Computed values

At the RPBE level, Sn replacing Ga in InGaZnO4 (indium gallium zinc oxide) [R3m, rhombohedral] (1 in 4) shows a theoretical maximum bandgap in the neighbourhood of the Fermi energy of 0.795 eV and a theoretical energy gap between occupied and unoccupied states of 0.000 eV. As measured, undoped InGaZnO4 (phase not stated) has a band gap of 3.4 eV.

According to LDA, skippenite (Bi2Se2Te) [R-3m, rhombohedral] has a theoretical maximum bandgap in the neighbourhood of the Fermi energy of 0.596 eV and a theoretical energy gap between occupied and unoccupied states of 0.596 eV. Measurements on Bi2Se2Te (alloy, R-3m) find a band gap of 0.25 eV (ARPES at 10-80 K).

According to r²SCAN, a (0001) slab of V3S4 (trivanadium tetrasulfide) [P63/m, hexagonal] (4.8 Å film) has a mean nearest-neighbour (NN) spacing of 2.260 Å, a film thickness measured between the outermost atomic centers of 3.978 Å and a minimum distance between any two atoms of 2.174 Å.

At the GGA-PBE level, the (010) surface of W5Mo [Cmmm] (9.0 Å film) shows a theoretical energy gap of 0.00 eV.

According to rSCAN, Sc replacing La in B2 LaHg (1 in 16) (remark: doubtful: it includes the strain energy of another functional's geometry) has a substitution energy E_sub of 0.53 eV.

At the GGA-PBEsol level, Pd3PtGe2Si2 [Pm, monoclinic] (remark: doubtful: it includes the strain energy of another functional's geometry) shows a mixing enthalpy with respect to Pmc21 Pt2GeSi and Pmc21 Pd2GeSi of -11.77 meV/atom.

According to r²SCAN, F replacing N in Ti2NBr [P-6m2, hexagonal] (under -1% of biaxial strain in the (0001) plane (on the ordered crystal's own axes), 1 in 9) has an electronic density of states near the Fermi level (within about 0.4 eV) of 0.535 states/eV per atom.

At the HSE06@PBE level, ZrSSe [C2/m, monoclinic] shows a theoretical minimum vertical band gap of 1.571 eV.

According to PBE+U, NiCrO4 [Cmcm] has a largest local spin magnetic moment μ_spin of 1.667 μ_B.

At the PW91 level, a (11-20) slab of MgZn2S2Se [P3m1, trigonal] (4.0 Å film) shows an electron affinity of 2.94 eV.

According to GGA-PBEsol, a neutral Re-on-Ru antisite in ReRu [R-3m, rhombohedral] (32-atom cell) has a mean radial shift ⟨Δr⟩ of the defect's first neighbours (negative if inward) of 0.009 Å and a maximum change in position of a host atom of 0.013 Å.

According to GGA-PBEsol, the (010) surface of Ge2SeTe [Cm] (12.1 Å film) has a surface energy γ of 0.35 J m⁻².

At the GGA-PBE level, the neutral Na vacancy (site 2 of 2) in NaAgCl2 [P2/m, monoclinic] (24-atom cell) shows a net spin magnetization integrated over the cell of 0.994 μ_B and a largest local spin magnetic moment μ_spin of 0.106 μ_B.

According to GGA-PBEsol, a (100) slab of ordered InP0.4Sb0.6 [Imm2, orthorhombic] (4.4 Å film) has an ionisation energy of 5.01 eV.

According to GGA-PBEsol, CsTaTe3 [P63/mmc, hexagonal] has an electronic density of states near the Fermi level (within about 0.4 eV) of 0.438 states/eV per atom.

According to SCAN, ordered Al0.5Ga0.5Sb [P-4m2, tetragonal] (remark: doubtful: it includes the strain energy of another functional's geometry) has a mixing enthalpy with respect to F-43m GaSb and F-43m AlSb of 3.707 meV/atom.